NiIn(BO<sub>3</sub>)<sub>2</sub> (P-1) by r²SCAN+U shifted to the HSE06 gap → long-wavelength refractive index 2.22, clamped-ion dielectric permittivity ε(∞) 4.91, index of refraction n for 589 nm light 2.67, zero-frequency electronic birefringence Δn(0) 0.611, 589 nm birefringence 1.041, threshold energy for direct absorption of 1 per micrometer 2.13 eV
Sr2Cu2NpSe5 (C2/m) by r²SCAN+rVV10 shifted to the HSE06 gap → long-wavelength refractive index 2.78, clamped-ion dielectric permittivity ε(∞) 7.75, index of refraction n for 589 nm light 2.74, zero-frequency electronic birefringence Δn(0) 0.300, 589 nm birefringence 0.349, threshold energy for direct absorption of 1 per micrometer 1.41 eV
K<sub>2</sub>Tc<sub>3</sub>Se<sub>6</sub> (C2/c) by r²SCAN shifted to the HSE06 gap → long-wavelength refractive index 3.07, clamped-ion dielectric permittivity ε(∞) 9.40, index of refraction n for 589 nm light 3.91, zero-frequency electronic birefringence Δn(0) 0.125, 589 nm birefringence 0.502, threshold energy for direct absorption of 1 per micrometer 1.79 eV
ZnInON (Pmc2<sub>1</sub>) by r²SCAN shifted to the HSE06 gap → long-wavelength refractive index 2.43, clamped-ion dielectric permittivity ε(∞) 5.93, index of refraction n for 589 nm light 2.40, zero-frequency electronic birefringence Δn(0) 0.021, 589 nm birefringence 0.259, threshold energy for direct absorption of 1 per micrometer 1.14 eV
TlBaMoF6 (P-31c) by r²SCAN+U shifted to the HSE06 gap → long-wavelength refractive index 1.70, clamped-ion dielectric permittivity ε(∞) 2.88, index of refraction n for 589 nm light 1.73, zero-frequency electronic birefringence Δn(0) 0.004, 589 nm birefringence 0.007, ν<sub>d</sub> 25
C<sub>11</sub>H<sub>9</sub>BrN<sub>2</sub>O<sub>2</sub> (P-1) by r²SCAN+rVV10 shifted to the HSE06 gap → long-wavelength refractive index 1.83, clamped-ion dielectric permittivity ε(∞) 3.34, index of refraction n for 589 nm light 1.89, zero-frequency electronic birefringence Δn(0) 0.544, 589 nm birefringence 0.634, ν<sub>d</sub> 17
Ba<sub>2</sub>GaO<sub>3</sub>F (P4/nmm) by r²SCAN shifted to the HSE06 gap → long-wavelength refractive index 1.87, clamped-ion dielectric permittivity ε(∞) 3.51, index of refraction n for 589 nm light 1.90, zero-frequency electronic birefringence Δn(0) 0.024, 589 nm birefringence 0.030, ν<sub>d</sub> 38
tetragonal YOCl by r²SCAN shifted to the HSE06 gap → long-wavelength refractive index 1.97, clamped-ion dielectric permittivity ε(∞) 3.86, index of refraction n for 589 nm light 2.00, zero-frequency electronic birefringence Δn(0) 0.043, 589 nm birefringence 0.046, ν<sub>d</sub> 45
C<sub>10</sub>H<sub>16</sub>N<sub>6</sub>O<sub>4</sub>S (P-1) by r²SCAN+rVV10 shifted to the HSE06 gap → long-wavelength refractive index 1.73, clamped-ion dielectric permittivity ε(∞) 3.00, index of refraction n for 589 nm light 1.77, zero-frequency electronic birefringence Δn(0) 0.261, 589 nm birefringence 0.291, ν<sub>d</sub> 28
Ag2PtCl6 (silver hexachloroplatinate) (R-3, no. 148) by r²SCAN+rVV10 shifted to the HSE06 gap → long-wavelength refractive index 2.20, clamped-ion dielectric permittivity ε(∞) 4.86, index of refraction n for 589 nm light 2.35, zero-frequency electronic birefringence Δn(0) 0.088, 589 nm birefringence 0.118, ν<sub>d</sub> 8.4
Cs<sub>2</sub>SiTeS<sub>2</sub> (C2/m) by r²SCAN+rVV10 shifted to the HSE06 gap → long-wavelength refractive index 1.98, clamped-ion dielectric permittivity ε(∞) 3.93, index of refraction n for 589 nm light 2.06, zero-frequency electronic birefringence Δn(0) 0.175, 589 nm birefringence 0.225, ν<sub>d</sub> 17
Rb<sub>2</sub>HfSi<sub>2</sub>O<sub>7</sub> (P2<sub>1</sub>/m) by r²SCAN shifted to the HSE06 gap → long-wavelength refractive index 1.69, clamped-ion dielectric permittivity ε(∞) 2.85, index of refraction n for 589 nm light 1.70, zero-frequency electronic birefringence Δn(0) 0.037, 589 nm birefringence 0.040, ν<sub>d</sub> 61
RbNiBr<sub>3</sub> (P6<sub>3</sub>/mmc) by r²SCAN+U+rVV10 shifted to the HSE06 gap → long-wavelength refractive index 1.88, clamped-ion dielectric permittivity ε(∞) 3.53, index of refraction n for 589 nm light 1.93, zero-frequency electronic birefringence Δn(0) 0.026, 589 nm birefringence 0.028, ν<sub>d</sub> 22
FrAlTe<sub>2</sub> (C2/c) by r²SCAN+rVV10 shifted to the HSE06 gap → long-wavelength refractive index 2.24, clamped-ion dielectric permittivity ε(∞) 5.04, index of refraction n for 589 nm light 2.38, zero-frequency electronic birefringence Δn(0) 0.127, 589 nm birefringence 0.147, ν<sub>d</sub> 12
K2Hg3Sn2S8 (Aea2) by r²SCAN+rVV10 shifted to the HSE06 gap → long-wavelength refractive index 2.31, clamped-ion dielectric permittivity ε(∞) 5.32, index of refraction n for 589 nm light 2.45, zero-frequency electronic birefringence Δn(0) 0.252, 589 nm birefringence 0.289, threshold energy for direct absorption of 1 per micrometer 3.05 eV
K<sub>2</sub>TlAs (P2<sub>1</sub>/m) by r²SCAN+rVV10 shifted to the HSE06 gap → long-wavelength refractive index 3.02, clamped-ion dielectric permittivity ε(∞) 9.12, index of refraction n for 589 nm light 2.66, zero-frequency electronic birefringence Δn(0) 0.854, 589 nm birefringence 0.499, threshold energy for direct absorption of 1 per micrometer 0.95 eV
Tl2VBr6 (C2/m) by r²SCAN+U+rVV10 shifted to the HSE06 gap → long-wavelength refractive index 2.47, clamped-ion dielectric permittivity ε(∞) 6.08, index of refraction n for 589 nm light 2.40, zero-frequency electronic birefringence Δn(0) 0.136, 589 nm birefringence 0.157, threshold energy for direct absorption of 1 per micrometer 1.59 eV
BeCdGe<sub>2</sub>P<sub>4</sub> (I-4) by r²SCAN shifted to the HSE06 gap → long-wavelength refractive index 3.12, clamped-ion dielectric permittivity ε(∞) 9.71, index of refraction n for 589 nm light 3.60, zero-frequency electronic birefringence Δn(0) 0.038, 589 nm birefringence 0.079, threshold energy for direct absorption of 1 per micrometer 2.14 eV
SrSn<sub>5</sub>Te<sub>6</sub> (C2/m) by r²SCAN+rVV10 shifted to the HSE06 gap → long-wavelength refractive index 5.19, clamped-ion dielectric permittivity ε(∞) 27.0, index of refraction n for 589 nm light 4.86, zero-frequency electronic birefringence Δn(0) 0.099, 589 nm birefringence 1.614, threshold energy for direct absorption of 1 per micrometer 0.92 eV
C9H9F3N2O3S (P21) by r²SCAN+rVV10 shifted to the HSE06 gap → long-wavelength refractive index 1.68, clamped-ion dielectric permittivity ε(∞) 2.83, index of refraction n for 589 nm light 1.71, zero-frequency electronic birefringence Δn(0) 0.196, 589 nm birefringence 0.223, ν<sub>d</sub> 29
CaZnSbH (P3m1) by r²SCAN shifted to the HSE06 gap → long-wavelength refractive index 3.12, clamped-ion dielectric permittivity ε(∞) 9.75, index of refraction n for 589 nm light 3.64, zero-frequency electronic birefringence Δn(0) 0.314, 589 nm birefringence 0.508, threshold energy for direct absorption of 1 per micrometer 2.52 eV
CaMgSi2O6 (C2/c) by r²SCAN shifted to the HSE06 gap → long-wavelength refractive index 1.60, clamped-ion dielectric permittivity ε(∞) 2.56, index of refraction n for 589 nm light 1.61, zero-frequency electronic birefringence Δn(0) 0.017, 589 nm birefringence 0.017, ν<sub>d</sub> 73; vs observed: refractive index 1.695 (powder, white light), size of the birefringence 0.031 (diopside, at 589 nm)
Cs3LaTm2Se6 (C2/m) by r²SCAN+rVV10 shifted to the HSE06 gap → long-wavelength refractive index 2.27, clamped-ion dielectric permittivity ε(∞) 5.13, index of refraction n for 589 nm light 2.40, zero-frequency electronic birefringence Δn(0) 0.070, 589 nm birefringence 0.097, ν<sub>d</sub> 11
La<sub>2</sub>CrN<sub>4</sub> (Pnma) by r²SCAN shifted to the HSE06 gap → long-wavelength refractive index 2.83, clamped-ion dielectric permittivity ε(∞) 8.03, index of refraction n for 589 nm light 3.10, zero-frequency electronic birefringence Δn(0) 0.170, 589 nm birefringence 0.230, threshold energy for direct absorption of 1 per micrometer 2.61 eV
ordered RbI<sub>0.5</sub>Br<sub>0.375</sub>Cl<sub>0.125</sub> (R-3m) by r²SCAN shifted to the HSE06 gap + SOC → long-wavelength refractive index 1.65, clamped-ion dielectric permittivity ε(∞) 2.73, index of refraction n for 589 nm light 1.68, zero-frequency electronic birefringence Δn(0) 0.004, 589 nm birefringence 0.005, ν<sub>d</sub> 31
ordered Rb<sub>0.5</sub>K<sub>0.5</sub>SbO<sub>2</sub> (C2) by r²SCAN shifted to the HSE06 gap → long-wavelength refractive index 1.89, clamped-ion dielectric permittivity ε(∞) 3.57, index of refraction n for 589 nm light 1.95, zero-frequency electronic birefringence Δn(0) 0.165, 589 nm birefringence 0.186, ν<sub>d</sub> 20
LiNH<sub>2</sub>SO<sub>3</sub> (Pca2<sub>1</sub>) by r²SCAN shifted to the HSE06 gap → long-wavelength refractive index 1.54, clamped-ion dielectric permittivity ε(∞) 2.36, index of refraction n for 589 nm light 1.55, zero-frequency electronic birefringence Δn(0) 0.004, 589 nm birefringence 0.005, ν<sub>d</sub> 80; vs observed: LiNH2SO3 (phase not stated): refractive index 1.507 (at 589 nm, middle principal value), size of the birefringence 0.007 (at 589 nm)
AgBi<sub>2</sub>O<sub>4</sub> (P4/ncc) by r²SCAN shifted to the HSE06 gap → long-wavelength refractive index 2.48, clamped-ion dielectric permittivity ε(∞) 6.14, index of refraction n for 589 nm light 2.31, zero-frequency electronic birefringence Δn(0) 0.257, 589 nm birefringence 0.326, threshold energy for direct absorption of 1 per micrometer 1.96 eV
Ho<sub>2</sub>Te<sub>4</sub>O<sub>11</sub> (C2/c) by r²SCAN shifted to the HSE06 gap → long-wavelength refractive index 2.09, clamped-ion dielectric permittivity ε(∞) 4.35, index of refraction n for 589 nm light 2.14, zero-frequency electronic birefringence Δn(0) 0.235, 589 nm birefringence 0.262, ν<sub>d</sub> 27
AmIBr (Pnma) by r²SCAN+rVV10 shifted to the HSE06 gap → long-wavelength refractive index 2.27, clamped-ion dielectric permittivity ε(∞) 5.15, index of refraction n for 589 nm light 2.45, zero-frequency electronic birefringence Δn(0) 0.028, 589 nm birefringence 0.057, threshold energy for direct absorption of 1 per micrometer 2.24 eV
Rb<sub>4</sub>Cu<sub>2</sub>BiAs (Amm2) by r²SCAN+rVV10 shifted to the HSE06 gap → long-wavelength refractive index 2.57, clamped-ion dielectric permittivity ε(∞) 6.60, index of refraction n for 589 nm light 3.28, zero-frequency electronic birefringence Δn(0) 0.355, 589 nm birefringence 0.607, threshold energy for direct absorption of 1 per micrometer 2.11 eV
C<sub>22</sub>H<sub>18</sub>Cr<sub>2</sub>HgO<sub>10</sub> (P-1) by r²SCAN+rVV10 shifted to the HSE06 gap → long-wavelength refractive index 1.93, clamped-ion dielectric permittivity ε(∞) 3.72, index of refraction n for 589 nm light 2.03, zero-frequency electronic birefringence Δn(0) 0.231, 589 nm birefringence 0.352, ν<sub>d</sub> 9.9